compound & space group & case & functional & remark & result & measured \\
\hline
Mg3GaSn4 & Pmmm & - & r²SCAN & - & a 4.311 Å; unit cell dimension b 4.501 Å; c 9.570 Å; theoretical density 5.522 g/cm3; nearest-neighbor distance averaged over all atoms 3.117 Å & - \\
AgCu2Bi4 & R-3m & - & MACE-MPA-0 (machine-learned potential) & - & atomic volume 25.1 Å3/atom & - \\
Nb$_2$MnIn & P4/mmm, no. 123 & -1% isotropic strain within the (001) plane & MACE-MPA-0 (machine-learned potential) & - & E$_{strain}$ 2.570 meV per atom; half-trace of the in-plane stress tensor (compression negative) -2.412 GPa & - \\
HfNiGa & P$\bar{6}$2m, no. 189 & +3% isotropic strain within the (0001) plane & SCAN & - & D(E) averaged from about 0.2 eV below to about 0.2 eV above E$_F$ 0.414 states/eV per atom & - \\
CuInBr4 & C2/m & - & r2SCAN+D3(BJ) & - & a 12.65 Å; unit cell dimension b 3.879 Å; c 6.637 Å; theoretical density 5.157 g/cm3; nearest-neighbor distance averaged over all atoms 2.655 Å; β (conventional cell) 100.2 deg & - \\
C$_4$H$_4$N$_8$ & P2$_1$/c, no. 14 & - & r2SCAN+D3(BJ) & doubtful & m$_h$* (harmonic average over directions) 3.195 m₀ & - \\
MoO2 & Pa-3 & +3.6% shear strain between [001] and [110] & HSE & - & maximum atom-resolved spin moment 2.057 Bohr magnetons & - \\
CuPdSn$_6$ & R$\bar{3}$, no. 148 & at the lattice parameters of CuAuSn$_6$ & GGA-PBEsol & - & B$_0$ 60 GPa & - \\
C$_8$H$_2$Cl$_4$O$_4$ & C2/m, no. 12 & P = 6 GPa & PET-OMat-S+D3(BJ) (machine-learned potential) & - & atomic volume 11.5 Å3/atom & - \\
Sc$_4$Au$_4$Te$_7$Se & R3m, no. 160 & - & LDA & - & calculated min. direct gap 0.309 eV & - \\
BaCaTi$_2$O$_6$ & Pmm2, no. 25 & - & HSE & - & calculated energy band gap 3.77 eV & - \\
Co$_5$Cu$_3$ & Pmm2, no. 25 & - & PET-OMat-S (machine-learned potential) & - & lowest zone-center optical phonon frequency (negative if imaginary) 80.61 1/cm & - \\
Fe2NiPtGe8 & Immm & - & GGA-PBEsol & - & theoretical density 7.486 g/cm3; nearest-neighbor distance averaged over all atoms 2.304 Å; a 6.331 Å; unit cell dimension b 8.132 Å; c 8.156 Å; mean distance between the platinum site and the 6 closest atoms 2.447 Å & - \\
CoAl$_8$ & I4/mmm, no. 139 & - & HSE & doubtful: the cell is unstable against strain in DFT & C11 74.61 GPa; C12 157.1 GPa; C13 75.50 GPa; C33 167.0 GPa; C44 14.18 GPa & - \\
HfIrSn & F$\bar{4}$3m, no. 216 & - & PET-OMat-S (machine-learned potential) & - & atomic volume 21.5 Å3/atom & - \\
AsSb & C2/m & - & SevenNet-0 (machine-learned potential) & - & B$_0$ 29 GPa & - \\
Au$_2$Te$_2$Se & C2/m, no. 12 & - & r²SCAN & doubtful: the cells may differ in a second way, such as a distortion that only some of them made, so their differences needn't come from the stated change & D(E) averaged from about 0.2 eV below to about 0.2 eV above E$_F$ 0.461 states/eV per atom & - \\
helium & Im$\bar{3}$m, no. 229 & P = 2 GPa & TASK & - & calculated energy band gap 23.95 eV & - \\
Y2Ru2O7 & Fd-3m & -1% uniaxial strain along [001] & GGA-PBEsol & doubtful & atomic volume 11.6 Å3/atom & - \\
VPd$_5$ & Cmmm, no. 65 & -0.8% isotropic strain within the (100) plane & r²SCAN & - & a 3.924 Å; unit cell dimension b 11.56 Å; c 3.868 Å; theoretical density 11.03 g/cm3; nearest-neighbor distance averaged over all atoms 2.697 Å; min. V–1NN distance 2.704 Å & - \\
HfTiFe3As2 & R3m & - & HSE & - & calculated energy band gap 1.53 eV & - \\
AlHf2NbO8 & I-4m2 & -0.8% biaxial strain in the (001) plane & GGA-PBEsol & - & median energy of optical transitions 8.086 eV; E$_{strain}$ 1.943 meV per atom; half-trace of the in-plane stress tensor (compression negative) -3.034 GPa & - \\
BaYRe$_4$P$_4$ & P4/mmm, no. 123 & P = 3 GPa & HSE & - & C33 159.1 GPa; C44 48.99 GPa; Voigt-Reuss-Hill Poisson ratio ν$_{VRH}$ 0.358; polycrystalline P-wave velocity 4.332 km s⁻¹; transverse sound velocity v$_t$ of the polycrystalline aggregate 2.038 km s⁻¹; elastic-constant Debye temperature T$_D$ 261.0 K & - \\
TaCo$_6$Ag$_5$ & Cmmm, no. 65 & - & PET-OMat-S (machine-learned potential) & - & B$_0$ 126 GPa & - \\
InCoGaF$_6$ & C2, no. 5 & - & HSE & - & magnetic moment 0.33 Bohr magnetons per atom & - \\
NiPd$_2$Sn$_4$ & Cm, no. 8 & (010) plane strained biaxially by -4.5%, remaining dimensions unchanged & HSE & - & D(E) averaged from about 0.2 eV below to about 0.2 eV above E$_F$ 0.284 states/eV per atom & - \\
Sc$_2$SbSe & R$\bar{3}$m, no. 166 & at the lattice parameters of Sc$_2$SbTe & r²SCAN & - & B$_0$ 45 GPa & - \\
UMn$_4$Al$_8$ & I4/mmm, no. 139 & - & MACE-MPA-0 (machine-learned potential) & - & atomic volume 15.0 Å3/atom & volume 15.17 Å³/atom (diffraction) \\
AlGa$_4$NP$_4$ & P1, no. 1 & -2.4% isotropic strain within the (001) plane & HSE & - & a 5.131 Å; unit cell dimension b 6.265 Å; c 6.498 Å; theoretical density 4.205 g/cm3; nearest-neighbor distance averaged over all atoms 2.132 Å; min. P–1NN distance 2.308 Å & - \\
manganese aluminum & Pm$\bar{3}$m, no. 221 & under uniaxial strain of +1.5% in the [111] direction & PBEsol+SOC & - & D(E) averaged from about 0.2 eV below to about 0.2 eV above E$_F$ 1.052 states/eV per atom; maximum atom-resolved spin moment 1.855 Bohr magnetons; maximum absolute local orbital moment 0.040 Bohr magnetons & unstrained MnAl (τ, P4/mmm): ordered moment 1.94 μB (for Mn) \\
tetragonal ordered Sr0.5Ca0.5InAlTe4 & P422, No. 89 & - & PET-MAD-S 1.6 (machine-learned potential) & - & polycrystalline shear modulus in the Voigt-Reuss-Hill approximation 14.43 GPa; Young's modulus (Voigt–Reuss–Hill average) 36.53 GPa; C11 38.29 GPa; C12 21.49 GPa; C13 13.50 GPa; C33 62.13 GPa & - \\
Mn$_6$B$_2$Si & Immm, no. 71 & -1.6% isotropic strain within the (100) plane & r²SCAN & - & D(E) averaged from about 0.4 eV below to about 0.4 eV above E$_F$ 1.000 states/eV per atom; E$_{strain}$ 9.064 meV per atom; half-trace of the in-plane stress tensor (compression negative) -9.666 GPa & - \\